{"formula": "SmRh2", "sg": "Fd-3m", "xc": "r2SCAN+D3", "length of lattice vector a [angstrom]": 7.516, "experimental value": "a = 7.54 Å (MgCu2 type, Sm-rich)"}
{"formula": "monoclinic NaAsS2", "sg": "P21/c", "xc": "BLYP", "remark": "it relaxed far from the starting structure", "average volume per atom [Å³ per atom]": 26.9, "experimental value": "volume 23.13 Å³/atom (diffraction)"}